TaO₂I in Cmcm
functional: HSE
computed band gap: 1.52 eV

Sc5SbS5Cl8 in Pm
functional: r2SCAN+rVV10
computed band gap: 1.88 eV

demicheleite-(Cl) (BiSCl) in Pnma
functional: HSEsol
computed band gap: 2.55 eV
experiment: band gap 1.89 eV (SbSI type)

Ba₃Ho₂O₆ in Cmcm
functional: HSE
remark: 4f levels left out
computed band gap: 4.04 eV

Ti₂Nb₃S₂ in I4/mmm
functional: r²SCAN
computed band gap: 0.00 eV

AsTeI in P3m1
functional: HSE
computed band gap: 1.44 eV

Fe₅B₂ in C2/c
functional: GGA-PBE
computed band gap: 0.00 eV

B₂O₃ in Cm
functional: HSE
computed band gap: 7.63 eV
experiment: B2O3 (phase not stated): band gap 9.0 eV

CoVSiO₅ in Cc
functional: r2SCAN+U
computed band gap: 1.39 eV

xenotime-type ScPO₄
functional: r²SCAN
computed band gap: 5.19 eV
experiment: band gap 7.2 eV

CsCuSe in Cmcm
functional: HSE
computed band gap: 2.65 eV

C-type Pr₂O₃
functional: HSE
remark: 4f levels left out
computed band gap: 5.04 eV
experiment: Pr2O3 (P-3m1): band gap 3.5 eV (optical spectra)

Sr₂CuTeO₆ in I4/m
functional: HSE
computed band gap: 3.53 eV

LiScHfO₄ in I-4m2
functional: DD-r2SCANH with spin-orbit coupling
computed band gap: 6.72 eV

Cs₂ZnSiTe₄ in I-42m
functional: HSE
computed band gap: 2.00 eV

Cs5ScO2I4 in P-1
functional: HSE
computed band gap: 2.99 eV

Na₂TiO₃ in Cc
functional: HSE
computed band gap: 5.58 eV

RbK3O2 in P4/nmm
functional: HSE
computed band gap: 3.01 eV

PH₄Cl₅ in Cm
functional: r2SCAN+D4
computed band gap: 4.50 eV

K₃VO₄ in I-42m
functional: HSE
computed band gap: 5.19 eV

MoGaB in Cmcm
functional: r²SCAN
computed band gap: 0.00 eV

K₃PdO₃ in P-1
functional: r²SCAN
computed band gap: 0.32 eV

Th₂ZnH₄ in I4/mcm
functional: r2SCAN+D4
computed band gap: 0.00 eV

MgHfN₂ in I4₁/amd
functional: HSE
computed band gap: 1.78 eV